Calculated properties

When C40 NbSi2 (P6422) is calculated with PBEsol+DMFT, the calculated bandgap is 0.00 eV. Experimentally, it has a band gap of 0 eV (a metal, no gap).
When CuAuScMg (F-43m, cubic) is calculated with vdW-DF, the calculated bandgap is 0.00 eV.
We ran HSE06 on ordered Mg0.5Zn0.5S (P3m1, trigonal) (at 2 gigapascals) and found that its calculated bandgap is 3.68 eV.
We ran PBEsol on Mg2CdZn2Se5 (R3m) and found that its calculated bandgap is 1.09 eV.
When Al2Cu4TiHf (P-6m2, hexagonal) is calculated with BEEF-vdW, the calculated bandgap is 0.00 eV.
When YScIn2N4 (C2/m) is calculated with DD-r²SCANH, the calculated bandgap is 3.15 eV.
When Lu4Ir2AgAuC2 (I4/mmm) (+2.25% shear strain between [100] and [001]) is calculated with HISS, the calculated bandgap is 0.00 eV.
We ran r²SCAN on TiSi2-type Al2Ru (ε_biax = +1% in the (100) plane, all other strains zero) (remark: doubtful: the gap is so narrow that the bands may be crossed or inverted) and found that its calculated bandgap is 0.11 eV. As measured, unstrained Al2Ru (Fddd) has a band gap of 0.3 eV (polycrystal, 95% dense, Arrhenius fit of resistivity above 500 K).
When W3Mo5 (Im-3m) is calculated with HSE06, the calculated bandgap is 0.00 eV.
We ran LDA on Pb3SiO8 (Cmmm, orthorhombic) and found that its calculated bandgap is 0.00 eV.
We ran TASK on Zn2PBr (I-42d, tetragonal) (uniaxial strain ∥ [001]: -0.5%) and found that its calculated bandgap is 3.49 eV.
When niobium diarsenide (C2/m, monoclinic) is calculated with r²SCANh+SOC (remark: doubtful), the calculated bandgap is 0.18 eV. Experimentally, it has a band gap of 0 eV (a metal, no gap).